First-principles data

Crystal, Space group, Case, experiment, Functional, Remark, Result
AlGa2NAs2, Cm, -, -, r2SCAN, -, a-axis lattice constant 12.36 Å; b 3.741 Å; c 5.197 Å
CdZn7Te8 (cadmium zinc telluride), Cm, "aluminum on the zinc site (site 6 of 7), 1-in-21 replacement", -, r2SCAN, -, "a-axis lattice constant 7.596 Å; b 4.379 Å; c 28.60 Å; ⟨dNN⟩ (dopant site, 4-fold coordination) 2.692 Å; ΔV/V (per-atom volumes) 0.906 %"
gallium tantalate (GaTaO4), I4_1md, "hafnium on the tantalum site, 1-in-8 replacement", -, r2SCAN, -, "a-axis lattice constant 6.574 Å; c 6.071 Å; ⟨dNN⟩ (dopant site, 6-fold coordination) 2.070 Å; ΔV/V (per-atom volumes) 0.768 %"
Sc-Ag-Ga compound ScAgGa, P6_3/mmc, -, -, r2SCAN, -, a-axis lattice constant 4.456 Å; c 6.429 Å; crystal density 6.687 g/cm^3; nearest-neighbor distance averaged over all atoms 2.726 Å; shortest interatomic distance 2.572 Å
VWTi2C4, C2/m, -, -, r2SCAN, -, a-axis lattice constant 5.242 Å; b 3.029 Å; c 10.11 Å; crystal density 7.951 g/cm^3; nearest-neighbor distance averaged over all atoms 2.137 Å; mean interatomic distance between vanadium and its 6 nearest neighbouring atoms 2.108 Å
MgCN2, R-3m, "Na substituting for Mg, 1 in 16", -, r2SCAN, -, "a-axis lattice constant 3.274 Å; c 14.19 Å; ⟨dNN⟩ (dopant site, 6-fold coordination) 2.395 Å; ΔV/V (per-atom volumes) 1.118 %"
La-Ga compound LaGa2, Cmmm, "yttrium on the lanthanum site, doped with 12.5% yttrium and biaxially strained by -2.4% in the (11-20) plane", -, PBEsol, -, "a-axis lattice constant 4.290 Å; b 7.262 Å; c 4.263 Å; ⟨dNN⟩ (dopant site, 12-fold coordination) 3.216 Å; ΔV/V (per-atom volumes) -0.662 %"
Mg-La-Y compound Mg5LaY2, Fmmm, -, -, PBEsol, -, a-axis lattice constant 7.451 Å; b 7.462 Å; c 15.10 Å; crystal density 3.467 g/cm^3; nearest-neighbor distance averaged over all atoms 3.184 Å; mean interatomic distance between lanthanum and its 8 nearest neighbouring atoms 3.230 Å
iron(II) fluoride (FeF2), C2/m, -, "FeF2 (rutile, P42/mnm): density 4.28 g/cm³", PBEsol, not the ground state, a-axis lattice constant 15.44 Å; b 2.823 Å; c 5.085 Å; crystal density 4.222 g/cm^3; nearest-neighbor distance averaged over all atoms 2.023 Å; conventional unit-cell parameter β 92.62 deg
Ba2PtAs2 (barium platinum arsenide), C2/m, "silicon on the arsenic site (3-fold site), 1-in-12 replacement", -, r2SCAN, -, "a-axis lattice constant 12.16 Å; b 4.306 Å; c 11.66 Å; ⟨dNN⟩ (dopant site, 3-fold coordination) 2.350 Å; ΔV/V (per-atom volumes) -0.331 %"
cesium strontium fluoride (CsSrF3), R-3c, -, -, r2SCAN, -, a-axis lattice constant 6.747 Å; c 16.32 Å
TiHfSe2Te2, P3m1, "phosphorus on the tellurium site (site 2 of 4), 1-in-12 replacement", -, r²SCAN+D3(BJ), -, "a-axis lattice constant 3.750 Å; c 25.27 Å; ⟨dNN⟩ (dopant site, 3-fold coordination) 2.428 Å; ΔV/V (per-atom volumes) -2.144 %"
Ti4TaGe3 (titanium tantalum germanide), C2/c, "arsenic on the germanium site (next to 2 Ge and 8 Ti), 1-in-12 replacement", -, r2SCAN, -, "a-axis lattice constant 11.25 Å; b 9.986 Å; c 5.172 Å; ⟨dNN⟩ (dopant site, 10-fold coordination) 2.654 Å; ΔV/V (per-atom volumes) -0.069 %"
K2H2AlOF5, Cmcm, "tin on the aluminum site, 1-in-4 replacement", -, HSE06, -, "a-axis lattice constant 9.901 Å; b 8.155 Å; c 7.742 Å; ⟨dNN⟩ (dopant site, 6-fold coordination) 2.132 Å; ΔV/V (per-atom volumes) 7.362 %"
Sr-Rh-Cu-Ga compound Sr2Rh3CuGa4, P-4m2, -, -, r2SCAN, -, a-axis lattice constant 4.299 Å; c 10.24 Å
Hf4S4SeTe3, P1, "phosphorus on the tellurium site (site 3 of 3), 1-in-6 replacement", -, r²SCAN+D3(BJ), -, "a-axis lattice constant 3.710 Å; b 6.454 Å; c 13.23 Å; ⟨dNN⟩ (dopant site, 3-fold coordination) 2.536 Å; ΔV/V (per-atom volumes) -1.756 %"
Ru-Co-Cu compound RuCo3Cu, R3m, -, -, PBEsol, -, a-axis lattice constant 2.533 Å; c 30.66 Å; crystal density 9.986 g/cm^3; nearest-neighbor distance averaged over all atoms 2.466 Å; shortest interatomic distance 2.414 Å
In2GaAlN4 (indium gallium aluminum nitride), I-4, -, -, r2SCAN, -, a-axis lattice constant 4.743 Å; c 9.278 Å
CaIn2Ir4Ge4 (calcium indium iridium germanide), -, "slab cut parallel to the (001) plane, ~13 Å thick, indexed on the ordered crystal's axes", -, PBEsol, -, a-axis lattice constant 6.871 Å; nearest-neighbor distance averaged over all atoms 2.505 Å; geometric thickness (center to center of the outermost atoms) 12.38 Å
Y4Rh3Pt, P4/mmm, -, -, r2SCAN, -, a-axis lattice constant 4.838 Å; c 6.913 Å
Mn2CoGa, F-43m, -, "a = 5.877 Å (polycrystal, powder XRD)", r2SCAN, -, a-axis lattice constant 5.893 Å
Nb5TiC6 (niobium titanium carbide), C2/m, -, -, r2SCAN, -, a-axis lattice constant 5.463 Å; b 9.456 Å; c 5.458 Å
Ga7N3As4, R3, -, -, HSE06, -, a-axis lattice constant 9.605 Å; c 8.937 Å; crystal density 5.789 g/cm^3; nearest-neighbor distance averaged over all atoms 2.138 Å; mean interatomic distance between arsenic and its 4 nearest neighbouring atoms 2.420 Å
In7P3As4, R3, "tin on the arsenic site (site 2 of 2), 1-in-8 replacement", -, r2SCAN, -, "a-axis lattice constant 11.32 Å; c 10.49 Å; ⟨dNN⟩ (dopant site, 4-fold coordination) 2.745 Å; ΔV/V (per-atom volumes) 1.643 %"
WNbS3Se, P3m1, -, -, r²SCAN+D3(BJ), -, a-axis lattice constant 3.281 Å; c 24.81 Å
BaPt3Cu2, P6/mmm, -, -, r2SCAN, -, a-axis lattice constant 5.517 Å; c 4.105 Å
dicobalt boride (Co2B), I4/mcm, "molybdenum on the cobalt site, 1-in-16 replacement", -, PBEsol, -, "a-axis lattice constant 4.951 Å; c 4.216 Å; ⟨dNN⟩ (dopant site, 15-fold coordination) 2.492 Å; ΔV/V (per-atom volumes) 2.745 %"
Cd3HgSe4 (cadmium mercury selenide), Pm, -, -, r2SCAN, -, a-axis lattice constant 7.097 Å; b 4.351 Å; c 7.524 Å; conventional unit-cell parameter β 90.00 deg
Cd3Hg4ZnS8 (cadmium mercury zinc sulfide), Pm, -, -, r2SCAN, -, a-axis lattice constant 6.734 Å; b 4.120 Å; c 14.36 Å
Cs2TlVSe4 (cesium thallium vanadium selenide), I-42m, -, -, HSE06, -, a-axis lattice constant 8.663 Å; c 7.828 Å; crystal density 4.731 g/cm^3; nearest-neighbor distance averaged over all atoms 2.706 Å; shortest interatomic distance 2.273 Å
CoAlSi (cobalt aluminum silicide), F-43m, "iridium on the cobalt site, 1-in-8 replacement", -, r2SCAN, -, "a-axis lattice constant 5.492 Å; ⟨dNN⟩ (dopant site, 8-fold coordination) 2.481 Å; ΔV/V (per-atom volumes) 2.129 %"
Sr3AlO4H, I4/mcm, "N substituting for O, 1 in 16", -, r2SCAN, -, a-axis lattice constant 6.753 Å; c 11.22 Å; mean shortest interatomic distance from the doping site 1.859 Å; ΔV/V (per-atom volumes) 0.872 %